Computed values

Calculations on the (210) surface of Sn3Si [P-4m2] with r²SCAN+rVV10 yield a surface energy of 0.87 J/m2.
Calculations on Ba2SnTe3 [No. 15] with HSEsol yield a net magnetic moment of 0.00 μB/atom.
Calculations on a Mn interstitial defect (Mn_i) in BaZn2O3 [No. 71] with r²SCAN, against HSE06's band edges yield a defect's donor level, below the conduction-band bottom of 0.20 eV and a defect's deepest level, from the nearer band edge of 1.50 eV.
With DFT-r2SCAN, we obtain for ordered Mn3Ge0.5Si0.5 [No. 123] an energy of the cheapest swap of two unlike atoms of 0.05 eV.
Calculations on Bi4As2S3 [No. 164] with r²SCAN+rVV10 yield a density of 7.37 g/cm³, an energy above competing phases of 39 meV/atom, a cohesive energy of 3.07 eV/atom and a states at Fermi level of 0.07 per eV per atom.
Calculations on the (011) surface of Mg40Zn7GeN32 [Imm2] with DFT-r2SCAN yield a surface energy of 1.03 J/m2.
With r²SCAN+D4, we obtain for 1T-platinum disulfide a shear modulus of 33 GPa and a Young's modulus of 80 GPa.
Experimentally, SrGa2B2O7 (Cmcm) has a volume of 11.67 Å³/atom (diffraction). With DFT-r2SCAN, we obtain for SrGa2B2O7 [No. 63] a volume of 11.7 Å³/atom.
With r²SCAN+rVV10, we obtain for Na4ZrS4 [No. 137] a formation energy of -1.48 eV/atom.
Calculations on Pr3NbO4Cl6 [No. 176] with r²SCAN+rVV10 yield a formation energy of -3.04 eV/atom.
With DFT-r2SCAN, we obtain for the La3Ru2Sn3 (001) surface [No. 12] a work function of 2.86 eV.
Calculations on RbIn3S5 [No. 10] with r²SCAN+rVV10 yield a formation energy of -0.97 eV/atom.
Calculations on a neutral vacant O site (VO) in RaIr2O6 [No. 162] with DFT-r2SCAN yield a change of the net moment by a vacancy of 0.00 μB.
Measurements on Ca2BiO2(AsO4) (Cmc21) find a volume of 14.75 Å³/atom (diffraction). With DFT-HSE06, we obtain for Ca2BiO2(AsO4) [No. 36] a volume of 14.9 Å³/atom.
Calculations on Sn4TeSe3 [Pm] with DD-r²SCANH with spin-orbit coupling yield a calculated band gap of 0.82 eV.
Calculations on Ca7ZnSc16Se32 [No. 12] with DFT-r2SCAN yield a volume of 25.1 Å³/atom.